Crystal	Symmetry	System	Theory	Remark	Result	lab value
ZrWSn$_2$Se$_4$S$_4$	C2/m	(100) in-plane biaxial strain of +1.5%	DFT-PBE	doubtful: the average over energy may be far from the value at the Fermi level itself, and can even change the other way	density of states within about 0.4 eV of the Fermi energy 0.430 states/eV per atom	-
Ga₄TeSeS₂	P3m1	-	PET-MAD-S 1.6+D3(BJ) (machine-learned potential)	-	G$_H$ 20.69 GPa; Young's modulus (Voigt–Reuss–Hill average) 51.28 GPa; elastic stiffness coefficient c$_{11}$ 97.50 GPa; elastic stiffness coefficient c$_{12}$ 25.67 GPa; elastic stiffness coefficient c$_{13}$ 10.87 GPa; elastic stiffness coefficient c$_{33}$ 39.12 GPa	-
TiV$_3$O$_8$	C2/m	-	MS2	-	density of states within about 0.4 eV of the Fermi energy 0.234 states/eV per atom; DOS spin polarization near E$_F$ 98.67 %; largest on-site spin moment 0.994 μ_B	-
Ta$_2$W$_3$N$_5$	Cm	-	DFT-r2SCAN	-	formation energy from the elements -0.6 eV/atom	-
M'-lutetium tantalate	-	(001) in-plane biaxial strain of +2%	DFT-PBE	-	average electron effective mass 2.11 m₀	-
PtCu$_2$	I4/mmm	-	MACE-MPA-0 (machine-learned potential)	doubtful: it relaxed to a cell whose proportions differ from the given one's by over 8%; without LO-TO splitting	highest-frequency Γ mode without LO–TO splitting 211 cm^-1	-
Zn3SiO5	P4/nmm	-1% biaxial strain in the (001) plane	DFT-PBE	-	relative change in the (001) interplanar spacing 0.996 %	-
PbZrO$_2$Se	P4/mmm	at p = 3 GPa	DFT-PBEsol	-	average volume per atom 18 Å^3/atom	-
Ga$_2$AlBAs$_4$	Cm	-	LAK	-	theoretical bandgap 1.0 eV	-
Ru$_2$CoNiSi$_8$	R3m	-	DFT-PBE	-	formation energy from the elements -0.4 eV/atom	-
SiGe$_2$C	P-4m2	ε = +1.5% along [100], all other strain components zero	optB88-vdW	-	density of states within about 0.2 eV of the Fermi energy 0.064 states/eV per atom; E(ε) − E(0) 2.258 meV/atom; uniaxial stress (tension positive) 2.755 GPa	-
HfTiSi$_4$	F222	-	DFT-r2SCAN	-	density of states within about 0.2 eV of the Fermi energy 0.326 states/eV per atom	-
tantalum nitride (TaN)	P6$_3$/mmc	-	RPBE	-	density of states within about 0.2 eV of the Fermi energy 0.270 states/eV per atom	-
Al$_2$TaNbS$_8$	C2	-	HSE06@PBE	-	theoretical bandgap 2.7 eV	-
vanadium diselenide (VSe$_2$)	-	isolated sheet, uniaxial Δa/a$_0$ = -1.5%, with a the shortest lattice vector	DFT-PBEsol	doubtful	net magnetization 0.2 Bohr magnetons per atom	-
In$_2$GaBi$_3$	C222	(100) in-plane biaxial strain of -1.6%	DFT-PBEsol	-	average volume per atom 28 Å^3/atom	-
B2 ruthenium aluminide	Pm-3m	under biaxial strain of +1% in the (111) plane, other dimensions fixed	PET-MAD-S 1.6 (machine-learned potential)	-	minimum optical phonon frequency ω$_{min}$ at the Γ point (imaginary modes negative) 302.6 cm^-1	-
ScInN$_2$	P3m1	-	DFT-PBEsol	without LO-TO splitting	highest-frequency Γ mode without LO–TO splitting 561 cm^-1	-
cubic boron arsenide	-	[001], [110] shear strain component = +1.12%	DFT-PBEsol	-	minimum optical phonon frequency ω$_{min}$ at the Γ point (imaginary modes negative) 686.5 cm^-1; one-third of the trace of the high-frequency dielectric tensor 9.879; polarization-averaged long-wavelength refractive index 3.143	unstrained BAs (zincblende, F-43m): refractive index 3.04 (at 908 nm)
BaSrOS	P4/mmm	-	GW (G0W0@PBE)	-	theoretical bandgap 2.9 eV	-
CdHgTe$_2$	P3m1	-	DFT-PBE	without LO-TO splitting	highest-frequency Γ mode without LO–TO splitting 132 cm^-1	-
lanthanum lutetium oxide (LaLuO$_3$)	P3m1	under biaxial strain of -2.4% in the (0001) plane, other dimensions fixed	GW (G0W0@PBE)	doubtful: the result may have an error that comes from the set-up or the analysis	theoretical bandgap 4.4 eV	LaLuO3 (Pnma): optical gap 5.6 eV (at an unstated temperature, on a single crystal)
Ni$_6$AuCu$_2$Sn$_3$	Immm	(100) in-plane biaxial strain of +1%	MACE-MPA-0 (machine-learned potential)	-	E(ε) − E(0) 1.809 meV/atom; average in-plane stress (σ$_{xx}$ + σ$_{yy}$)/2 (tensile > 0) 2.041 GPa	-
Hf$_4$TiB$_5$	Immm	-	PET-OMat-S (machine-learned potential)	-	average volume per atom 14 Å^3/atom	-